Task: estimate the PBE+D3(BJ) result for As substituting for Se in W4S7Se [P3m1] (1 in 4).
Answer: lattice parameter a 3.170 Å, unit-cell parameter c 24.36 Å, average distance from the impurity site to the 3 nearest atoms 2.554 Å and volume change per atom -0.303 %

Q: What does DFT-r2SCAN give for Sb incorporated on the Pb sublattice (SbPb) (site 1 of 3) in ordered PbS0.2Se0.8 [C2/m, monoclinic] (1 out of 15)?
A: The lattice parameter a is 7.434 Å, the b is 4.328 Å, the unit-cell parameter c is 18.04 Å, the average distance from the impurity site to the 6 nearest atoms is 2.943 Å and the volume change per atom is -0.671 %.

Q: What does DFT-r2SCAN give for Se incorporated on the Sb sublattice (SeSb) in CuPt-ordered InAs0.5Sb0.5 [R3m, rhombohedral] (1 out of 7)?
A: The lattice parameter a is 4.480 Å, the unit-cell parameter c is 21.94 Å, the average distance from the impurity site to the 4 nearest atoms is 2.773 Å and the volume change per atom is -0.219 %.

Experiment gives Sc3BTl (Pm-3m) a = 4.52 Å (antiperovskite).
Q: What does DFT-PBEsol give for Sc3BTl [Pm-3m, cubic]?
A: The lattice parameter a is 4.635 Å, the mass per unit volume is 5.838 g/cm3, the mean nearest-neighbour (NN) spacing is 2.509 Å and the mean Tl–neighbor distance (12 nearest neighbors) is 3.277 Å.

Task: estimate the DFT-r2SCAN result for P substituting for S (site 3 of 3) in Pb3S2Se [P-1] (1 in 12).
Answer: lattice parameter a 4.274 Å, b 8.515 Å, unit-cell parameter c 9.525 Å, average distance from the impurity site to the 6 nearest atoms 2.916 Å and volume change per atom -0.838 %

In experiments on CeCu2Ge2 (I4/mmm), a = 4.172, c = 10.212 Å (CeAl2Ga2 type).
Task: estimate the DFT-PBEsol result for CeCu2Ge2 [I4/mmm, tetragonal].
Answer: lattice parameter a 4.110 Å, unit-cell parameter c 10.03 Å, mass per unit volume 8.086 g/cm3, mean nearest-neighbour (NN) spacing 2.566 Å and minimum atomic pair distance r_min 2.419 Å

Q: What does PBE+D3(BJ) give for Bi incorporated on the Ta sublattice (BiTa) in TaWSSe3 [P3m1, trigonal] (1 out of 4)?
A: The lattice parameter a is 3.388 Å, the unit-cell parameter c is 12.56 Å, the average distance from the impurity site to the 6 nearest atoms is 2.739 Å and the volume change per atom is 4.394 %.

Q: What does DFT-PBE give for Cu2ScGaO4 [P-3m1, trigonal]?
A: The lattice parameter a is 3.134 Å and the unit-cell parameter c is 11.50 Å.

Q: What does DFT-r2SCAN give for O incorporated on the N sublattice (ON) (next to 1 Hf and 5 Ti) in ordered Hf0.5Ti1.5N [Amm2, orthorhombic] (1 out of 8)?
A: The lattice parameter a is 3.084 Å, the b is 7.011 Å, the unit-cell parameter c is 7.253 Å, the average distance from the impurity site to the 6 nearest atoms is 2.120 Å and the volume change per atom is -0.056 %.

Experimentally, Ag2PdO2 (Immm) has a = 3.008 Å (X-ray powder diffraction, on the paper's own axes).
Task: estimate the DFT-r2SCAN result for Ag2PdO2 [Immm, orthorhombic].
Answer: lattice parameter a 3.014 Å, b 4.556 Å, unit-cell parameter c 9.936 Å, mass per unit volume 8.620 g/cm3, mean nearest-neighbour (NN) spacing 2.140 Å and minimum atomic pair distance r_min 2.047 Å

Task: estimate the PBE+D3(BJ) result for InGaS2 [P-6m2].
Answer: lattice parameter a 3.733 Å and unit-cell parameter c 15.83 Å

Task: estimate the DFT-PBE result for Se substituting for P in Ru2PSb [Pmn21] (25% Se).
Answer: lattice parameter a 3.484 Å, b 5.931 Å, unit-cell parameter c 6.474 Å, average distance from the impurity site to the 6 nearest atoms 2.612 Å and volume change per atom 4.872 %